{"formula": "Mn-Pt-Co compound MnPtCo2", "sg": "P4mm", "xc": "DFT (r2SCAN)", "net magnetization [μB per atom]": 1.9}
{"formula": "GeSb2Te4", "case": "2D slab, biaxially strained in plane by +3%", "xc": "hybrid DFT (HSE06)", "remark": "doubtful: the step to a band edge, which was taken from another method's bands, may not hold here", "ionization potential (IP) [eV]": 5.0}
{"formula": "CrB4", "sg": "Pnnm", "xc": "WC", "mean density of states in a window of roughly ±0.2 eV centred on E_F [states/eV per atom]": 0.087}
{"formula": "Fe-Pt-Ni compound FePt2Ni4", "sg": "R-3m", "case": "biaxially strained by -2.4% in the (0001) plane", "xc": "DFT-PBE", "strain along the (0001) plane normal [%]": 1.703}
{"formula": "MoV3O8", "sg": "Cm", "case": "at 3 GPa", "xc": "vdW-DF-C09", "cell volume per atom [A^3/atom]": 11}
{"formula": "hafnium vanadium nitride HfV4N5", "sg": "I4/m", "xc": "PET-OMat-S (machine-learned potential)", "modulus of rigidity (Hill average) [GPa]": 144.8, "VRH Young's modulus [GPa]": 364.9, "elastic stiffness c11 [GPa]": 457.6, "elastic stiffness c12 [GPa]": 133.0, "elastic stiffness c13 [GPa]": 117.9, "elastic stiffness c33 [GPa]": 650.9}
{"formula": "AlB2-type B2Zr", "case": "biaxially strained by -1.2% in the (0001) plane", "xc": "AM05", "mean density of states in a window of roughly ±0.2 eV centred on E_F [states/eV per atom]": 0.098, "total energy per atom referenced to zero strain [meV atom⁻¹]": 5.228, "mean biaxial stress (tension positive) [GPa]": -7.118}
{"formula": "hafnium titanium oxide HfTi2O6", "sg": "C222", "case": "P = 1 GPa", "xc": "DFT-PBE", "longest Ti–neighbour distance in the first coordination sphere [Å]": 1.817, "volume strain ε_V [%]": -1.314}
{"formula": "cobalt nickel silicide CoNi2Si6", "sg": "I4/mmm", "case": "+1% [100] uniaxial strain", "xc": "DFT-PBEsol", "mean density of states in a window of roughly ±0.2 eV centred on E_F [states/eV per atom]": 0.172}
{"formula": "GeSb2Se4", "sg": "I-4m2", "xc": "DFT-PBE", "cell volume per atom [A^3/atom]": 27}
{"formula": "gallium oxide Ga2O3", "sg": "P3121", "xc": "DFT-PBEsol", "remark": "doubtful", "hole effective mass (harmonic mean over directions) [m_e]": 1.808}
{"formula": "lead zirconium tin oxide Pb2ZrSnO6", "sg": "Fm-3m", "xc": "DFT-PBEsol", "E_form [eV atom⁻¹]": -2.0}
{"formula": "lead molybdenum tungsten oxide Pb2MoWO8", "sg": "I-4", "case": "-3% [110] uniaxial strain", "xc": "PET-OMat-S (machine-learned potential)", "cell volume per atom [A^3/atom]": 15}
{"formula": "cubic O3PbZr", "sg": "Pm-3m", "xc": "RPBE", "electron effective mass [m_e]": 0.29}
{"formula": "C2Hf2NTi", "sg": "P3m1", "xc": "PET-MAD-S 1.6 (machine-learned potential)", "E_form [eV atom⁻¹]": -1.4}
{"formula": "Ge5N8Si", "sg": "Pm", "case": "-2% [001] uniaxial strain", "xc": "DFT-PBE", "lattice parameter a [Å]": 8.050, "length of lattice vector b [Å]": 3.085, "length of lattice vector c [Å]": 7.889, "ρ_calc [g/cm^3]": 4.884, "average nearest-neighbor distance ⟨d_NN⟩ [Å]": 1.815, "distance from germanium to the closest atom in its first coordination shell [Å]": 1.831}
{"formula": "BC2N", "sg": "Pmm2", "case": "-2.25% biaxial strain parallel to (100), zero out-of-plane strain", "xc": "DFT-PBE", "average nearest-neighbor distance ⟨d_NN⟩ [Å]": 1.534, "distance from carbon to the closest atom in its first coordination shell [Å]": 1.519, "longest C–neighbour distance in the first coordination sphere [Å]": 1.557}
{"formula": "Co-Cu-Al compound CoCuAl2", "sg": "P4/mmm", "case": "P = 5 GPa", "xc": "DFT-PBEsol", "volume strain ε_V [%]": -2.935}
{"formula": "scandium indium yttrium nitride Sc2InYN4", "sg": "Cmmm", "xc": "SevenNet-0 (machine-learned potential)", "bulk modulus [GPa]": 179}
{"formula": "hafnium platinum sulfide HfPtS4", "sg": "P2/m", "xc": "HSE06@PBE", "theoretical min. direct gap [eV]": 1.780}
{"formula": "titanium oxide TiO2", "sg": "Fm-3m", "case": "lattice fixed to that of HfO2", "experiment": "unstrained TiO2 (anatase, I41/amd): smallest direct gap 3.98 eV (experiment quoted from earlier work)", "xc": "DFT-PBE", "theoretical min. direct gap [eV]": 1.460}
{"formula": "Hf6WGa2", "sg": "P-62m", "xc": "DFT-PBEsol", "theoretical E_g [eV]": 0.0}
{"formula": "cesium barium lead iodide Cs2BaPbI6", "sg": "P4/mmm", "xc": "DFT-PBE", "cell volume per atom [A^3/atom]": 57}
{"formula": "TiSiO4", "sg": "P2", "case": "at 5 GPa", "xc": "DFT-PBEsol", "remark": "doubtful", "hole effective mass (harmonic mean over directions) [m_e]": 3.021}